Calculated properties

Cu22MgCa6 in Fm-3m, cubic, pH: 7 by a Pourbaix diagram (r2SCAN, with tabulated energies of ions and oxides) -> Pourbaix decomposition energy at pH 7 and 0.4 V 1.33 eV per atom, proportion of atoms other than O and H forming aqueous or gaseous species at 0.4 V and pH 7 24 %, PBR based on oxygen-containing solid products (pH 7, 0.4 V) 0.0
HfBeN2 in P3m1, trigonal by r²SCAN -> V/N 10.4 Å^3/atom